Computed values

Calculations on Pb2HfTiO6 in Imm2 with PBE+U yield an atomic volume of 13.7 A^3/atom. Calculations on SnGe13 in Cm (-1% biaxial strain in the (010) plane) with LDA yield an atomic volume of 22.2 A^3/atom. Calculations on wurtzite gallium(III) nitride in P6_3mc, hexagonal ((0001) in-plane biaxial strain of +3%) with PBEsol yield an atomic volume of 11.9 A^3/atom. When unstrained GaN (P63mc) is measured, the volume is 11.52 Å³/atom (diffraction). Calculations on RuPdSi2 in P2_1, monoclinic with PET-OMat-S (machine-learned potential) yield an atomic volume of 13.5 A^3/atom.